Computed values

## tetragonal Hf2TiRh [P4/mmm]
PET-OMat-S (machine-learned potential) results
mean atomic volume: 18 Å³ per atom

## rhombohedral NaYIn2Br6 [R3]
r2SCAN results
remark: without LO-TO splitting
top zone-centre optical mode: 188 cm-1

## Nb2Se [P4/nmm]
r2SCAN+D3(BJ) results
mean atomic volume: 19 Å³ per atom
experiment: Nb2Se (C2/m): volume = 18.51 Å³/atom (diffraction)

## tetragonal CaAu2As2 [I4/mmm]
r2SCAN+SOC results
N(E) within ~0.2 eV of EF: 0.306 states/eV per atom

## monoclinic MgMoS4 [P2/c]
TM results
N(E) within ~0.4 eV of EF: 0.232 states/eV per atom

## orthorhombic ordered PbSe0.75Te0.25 [Cmmm]
r2SCAN+SOC results
formation energy from the elements: -0.5 eV atom⁻¹

## orthorhombic ordered AuIn0.5Ga0.5O2 [Pnnm]
LDA results
mean atomic volume: 13 Å³ per atom

## IrRh5Co4 [Cmmm]
PBEsol+DMFT results
remark: not the ground state
calculated band gap: 0.0 eV

## hexagonal Zn4InGaO7 [P6_3/mmc], biaxial ε∥ = -2.4%, (11-20) plane
SevenNet-0 (machine-learned potential) results
strain energy: 8.601 meV atom⁻¹
⟨σ∥⟩ (tension positive): -4.536 GPa

## hexagonal ScPtIn [P-62m]
LDA results
remark: doubtful: it includes the strain energy of another functional's geometry
formation energy from the elements: -1.0 eV atom⁻¹

## hexagonal TiPtAl [P6_3/mmc]
r2SCAN results
mean atomic volume: 15 Å³ per atom

## MgTaPt2 [P4/mmm]
LDA results
N(E) within ~0.2 eV of EF: 0.351 states/eV per atom
average Fermi velocity: 6.783 10⁵ m/s

## rhombohedral CaSnO3 [R-3], biaxial ε∥ = -1%, (0001) plane
r2SCAN results
strain perpendicular to the (0001) plane: 0.899 %

## hexagonal CsZnAs [P-6m2]
PBEsol results
elastic Debye temperature θD: 219.6 K

## Sc3WRu4 [P4/mmm]
SevenNet-0 (machine-learned potential) results
remark: without LO-TO splitting
top zone-centre optical mode: 278 cm-1

## Cs2LaBiS4 [P2/m]
HSE06 results
calculated band gap: 2.5 eV